Simulation summary

With r2SCAN+D3(BJ), we obtain for monoclinic ordered Hf<sub>0.5</sub>Ti<sub>0.5</sub>NBr [P2/m, monoclinic] a theoretical density of 6.648 g/cm³, an avg. NN distance r<sub>NN</sub> of 2.281 Å, an a-axis length of 6.087 Å, a unit-cell parameter b of 3.520 Å, a unit-cell parameter c of 9.869 Å and a β (conventional cell) of 101.9 deg.
Calculations on InYO2 [R-3m] with r²SCAN yield a theoretical density of 5.877 g/cm³, an avg. NN distance r<sub>NN</sub> of 2.220 Å, an a-axis length of 3.443 Å, a unit-cell parameter c of 19.46 Å and an average distance from the Y site to its 2 nearest neighbors of 2.213 Å.
With r²SCAN, we obtain for trigonal LiIrTe<sub>2</sub> [P-3m1, trigonal] a theoretical density of 8.590 g/cm³, an avg. NN distance r<sub>NN</sub> of 2.756 Å, an a-axis length of 4.107 Å and an average distance from the Li site to its 8 nearest neighbors of 2.947 Å.
With r²SCAN, we obtain for tetragonal ordered Mg<sub>0.5</sub>Zn<sub>0.5</sub>Ti [P4mm, tetragonal] a theoretical density of 4.456 g/cm³, an avg. NN distance r<sub>NN</sub> of 2.776 Å, an a-axis length of 2.975 Å, a unit-cell parameter c of 7.810 Å and an average first-shell bond length around the Ti site of 2.940 Å.
Calculations on cubic Y<sub>3</sub>GaO [Pm-3m, cubic] with r²SCAN yield a theoretical density of 5.681 g/cm³, an avg. NN distance r<sub>NN</sub> of 2.538 Å, an a-axis length of 4.688 Å and an average distance from the Ga site to its 12 nearest neighbors of 3.315 Å.
Calculations on triclinic MgIn<sub>2</sub>SeS<sub>2</sub>Te [P1, triclinic] with r²SCAN yield a theoretical density of 4.279 g/cm³, an avg. NN distance r<sub>NN</sub> of 2.536 Å, an a-axis length of 5.853 Å, a unit-cell parameter b of 6.012 Å, a unit-cell parameter c of 7.011 Å and an average distance from the In site to its 4 nearest neighbors of 2.593 Å.
With r2SCAN+D3(BJ), we obtain for InBiCl6 [P312] a theoretical density of 3.793 g/cm³, an avg. NN distance r<sub>NN</sub> of 2.560 Å, an a-axis length of 6.695 Å, a unit-cell parameter c of 6.050 Å and an average distance from the Bi site to its 6 nearest neighbors of 2.725 Å.
With HSE06, we obtain for triclinic ordered BaSrTiTe<sub>1.5</sub>Se<sub>2.5</sub> [P1, triclinic] a theoretical density of 4.632 g/cm³, an avg. NN distance r<sub>NN</sub> of 2.661 Å, an a-axis length of 7.333 Å, a unit-cell parameter b of 7.462 Å, a unit-cell parameter c of 9.183 Å and a mean nearest-neighbour (NN) separation for selenium of 2.353 Å.
With r²SCAN, we obtain for NbSiC [P4/nmm] a theoretical density of 6.190 g/cm³, an avg. NN distance r<sub>NN</sub> of 1.962 Å, an a-axis length of 3.258 Å, a unit-cell parameter c of 6.722 Å and an average first-shell bond length around the Si site of 1.868 Å.
In experiments on HfIr3 (Pm-3m), a = 3.926 Å (diffraction). Calculations on HfIr3 [Pm-3m] with r²SCAN yield a theoretical density of 20.47 g/cm³, an avg. NN distance r<sub>NN</sub> of 2.787 Å, an a-axis length of 3.942 Å and an average distance from the Hf site to its 12 nearest neighbors of 2.787 Å.
With r²SCAN, we obtain for Cr2Ni5Pt [I4/mmm] a theoretical density of 10.45 g/cm³, an avg. NN distance r<sub>NN</sub> of 2.546 Å, an a-axis length of 5.137 Å, a unit-cell parameter c of 7.135 Å, an average distance between Pt and its 12 nearest neighbours of 2.553 Å and an average distance between Ni and its 12 nearest neighbours of 2.553 Å.
Calculations on tetragonal GaAsSiO [P4/nmm, tetragonal] with r²SCAN yield a theoretical density of 4.592 g/cm³, an avg. NN distance r<sub>NN</sub> of 2.218 Å, an a-axis length of 3.537 Å, a unit-cell parameter c of 10.91 Å and an average distance from the Ga site to its 4 nearest neighbors of 1.975 Å.
Calculations on rhombohedral Ag<sub>3</sub>LuBr<sub>6</sub> [R3, rhombohedral] with r²SCAN yield a theoretical density of 5.750 g/cm³, an avg. NN distance r<sub>NN</sub> of 2.773 Å, an a-axis length of 7.111 Å, a unit-cell parameter c of 19.35 Å and an average distance from the Ag site to its 6 nearest neighbors of 2.892 Å.
Calculations on cubic ScTiMn<sub>4</sub> [F-43m, cubic] with PBEsol yield a theoretical density of 6.761 g/cm³, an avg. NN distance r<sub>NN</sub> of 2.518 Å, an a-axis length of 6.747 Å and an average distance from the Sc site to its 16 nearest neighbors of 2.829 Å.
Measurements on unstrained GaSb (F-43m) find a density of 5.62 g/cm³ (298 K). With r²SCAN, we obtain for zinc blende GaSb [F-43m, cubic] ((001) biaxial strain, ε = -2%) a theoretical density of 5.649 g/cm³, an avg. NN distance r<sub>NN</sub> of 2.635 Å, a shortest Ga–X distance (X in the first shell) of 2.635 Å, a longest Ga bond length in the first coordination shell of 2.635 Å and a perpendicular strain ε<sub>⊥</sub> along the (001) normal of 1.683 %.
With HSE06, we obtain for monoclinic MgPb<sub>4</sub>Te<sub>3</sub>SSe [Cm, monoclinic] a theoretical density of 7.391 g/cm³, an avg. NN distance r<sub>NN</sub> of 2.960 Å, an a-axis length of 14.71 Å, a unit-cell parameter b of 4.375 Å, a unit-cell parameter c of 10.90 Å and a β (conventional cell) of 120.4 deg.